DFT results

| formula | space group | case | method | remark | result | experiment |
|---|---|---|---|---|---|---|
| Hf4SnS10 | C2/m | sheet, 2 layers | rev-vdW-DF2 | - | cleavage energy 0.32 J/m² | - |
| Ge4Si5C3 | P3m1 | Va_Si[0] defect (site 2 of 5), 48-atom cell, chemical potentials of the pure elements | DFT-r2SCAN | - | formation energy 3.01 eV | - |
| Mn3WO6 | R3 | neutral Mn vacancy (site 2 of 3), 40-atom cell, from the pure elements | DFT-r2SCAN | - | formation energy 2.35 eV | - |
| SbSe2 | - | Te_Se defect (3-fold site) in a sheet, 1 of 48 replaced | DFT-PBEsol | - | lattice constant a 4.047 Å; lattice constant b 15.32 Å; height between the outermost atoms 3.483 Å; mean distance from the doped site to its 3 nearest neighbours 2.957 Å; change in area per atom 0.191 % | - |
| (010)-oriented In5Ir2Ba surface | Immm | 11.8 Å thin film | DFT-HSE06 | - | computed band gap 0.00 eV | - |
| In3Sc4YN8 | P2/m | - | B3LYP | - | computed widest gap near the Fermi level 2.579 eV; computed gap between filled and empty levels 2.579 eV | - |
| ZrGe2O6 | P-31m | - | SevenNet-0 (machine-learned potential) | - | shear modulus (Hill average) 100.2 GPa; Young's modulus (Hill average) 257.8 GPa; elastic constant C11 348.6 GPa; elastic constant C12 145.0 GPa; elastic constant C13 136.3 GPa; elastic constant C33 285.9 GPa | - |
| (100)-oriented FeSnMgF6 surface | C2 | 5.3 Å thin film | PBEsol+DMFT | - | largest lasting moment of a d shell in the paramagnet 3.918 μB; largest instantaneous moment of a d shell 3.929 μB | - |
| (100)-oriented In5Ni6Mg surface | C2/m | 6.5 Å thin film | DFT-HSE06 | - | computed band gap 0.00 eV | - |
| (110)-oriented GaFe4Ti3 surface | P4/mmm | 4.1 Å thin film | PBEsol+DMFT | - | computed band gap 0.00 eV | - |
| (110)-oriented Al4NiRh5 surface | P4/mmm | 6.3 Å thin film | DFT-r2SCAN | - | computed band gap 0.00 eV | - |
| (100)-oriented CuNiNb6 surface | I4/mmm | 4.6 Å thin film | DFT-PBEsol | doubtful | density of states within about 0.2 eV of the Fermi level 1.021 states/eV per atom | - |
| In2Lu6S7O5 | P1 | - | DFT-r2SCAN | doubtful | hole mass (harmonic mean over directions) 1.185 m_e | - |
| (100)-oriented FeSrB surface | P4/nmm | 3.7 Å thin film | DFT-HSE06 | doubtful | work function 3.34 eV | - |
| Ni2PtRhGe2 | P4mm | Va_Rh[0] defect, 24-atom cell, chemical potentials of the pure elements | PET-OMat-S (machine-learned potential) | - | formation energy 0.91 eV | - |
| Nb2Cu3O8 | P-1 | Sc_Cu defect (site 2 of 2), 16.7% Sc substitution | DFT-r2SCAN | not the ground state; doubtful: two programs disagree under PBEsol | net spin moment of the cell 4 μB | - |
| InGa4PAs4 | R3m | (11-20) surface, 6.0 Å film | PET-OMat-S+D3(BJ) (machine-learned potential) | - | surface energy 0.79 J/m² | - |
| B4 magnesium selenide | - | Cr_Mg defect, 1 of 24 replaced | PBEsol+DMFT | - | largest lasting moment of a d shell in the paramagnet 3.940 μB; largest instantaneous moment of a d shell 3.995 μB | - |
| CrPt5 | P4/mmm | (101) surface, 10.6 Å film | DFT-r2SCAN | - | surface energy 1.95 J/m² | - |
| (101)-oriented In4ZnPd surface | P4/mmm | 11.1 Å thin film | DFT-PBEsol | - | surface energy 0.74 J/m² | - |
| Al2BiTiO6 | R3 | Zr_Ti defect, 1 of 4 replaced | DFT-HSE06 | - | density of states within about 0.4 eV of the Fermi level 0.008 states/eV per atom; net spin moment of the cell 4 μB; largest spin moment on one atom 0.784 μB | - |
| SnMoTe4 | P-6m2 | neutral Sn-on-Te antisite (next to 3 Sn), 24-atom cell | DFT-HSE06 | doubtful | density of states within about 0.4 eV of the Fermi level 0.247 states/eV per atom | - |
| BiGa8Se7 | P-3m1 | middle pair | r2SCAN+D3(BJ) | doubtful | computed widest gap near the Fermi level 1.165 eV | - |
| AgCuLi2Sr2O4 | C2 | - | GW (G0W0 from r2SCAN) | - | computed band gap 3.00 eV | - |
| CaRuCuSi2 | I-4m2 | (100) surface, 11.9 Å film | r2SCAN+SOC | - | work function 3.99 eV | - |
| (10-10)-oriented Zr6SiSb2 surface | P-62m | 19.5 Å thin film | DFT-HSE06 | - | density of states within about 0.2 eV of the Fermi level 0.431 states/eV per atom | - |
| RuW2Ta2 | I4/mmm | Va_Ru[0] defect, 25 atoms/cell | DFT (LDA) | - | density of states within about 0.4 eV of the Fermi level 0.595 states/eV per atom | - |
| (010)-oriented ordered Ta0.5Nb0.5Co surface | P21/m | 7.8 Å thin film | vdW-DF2 | - | work function 4.14 eV | - |
| Ru6TaTi | P4/mmm | Pd_Ru defect (next to 8 Ru and 4 Ti), 1 of 24 replaced | DFT (LDA) | doubtful: it includes the strain energy of another functional's geometry | substitution energy -0.21 eV | - |
| Al4HfZr2C6 | R3m | - | r2SCAN+SOC | - | density of states within about 0.4 eV of the Fermi level 0.132 states/eV per atom | - |
| wolframite-type nickel tungsten oxide | - | - | ωB97X | not the ground state | computed widest gap near the Fermi level 8.344 eV; computed gap between filled and empty levels 8.344 eV; largest spin moment on one atom 1.737 μB | band gap = 2.97 eV (wolframite), ordered moment = 2.25 μB (single crystal, for Ni, single-crystal neutron diffraction) |
| PdV | P4/mmm | - | PBEsol+SOC | - | computed band gap 0.00 eV | - |